DFT results

- GeO2 (No. 61), using the TiO2 cell parameters: HSE12 calculated smallest direct gap 3.379 eV; vs expt.: unstrained GeO2 (rutile, P42/mnm): band gap = 4.68 eV (10 K, optical absorption)
- Zr3Mo (Immm): PBEsol+DMFT largest lasting moment of a d shell in the paramagnet 0.103 μB, largest instantaneous moment of a d shell 1.732 μB, mass enhancement of the quasiparticles 1.031
- Ba2CuPt (No. 38): PBEsol phonon-limited resistivity at 300 K 32 μΩ cm
- SrPbCl4 (P4/mmm): optB88-vdW electron effective mass 0.44 electron masses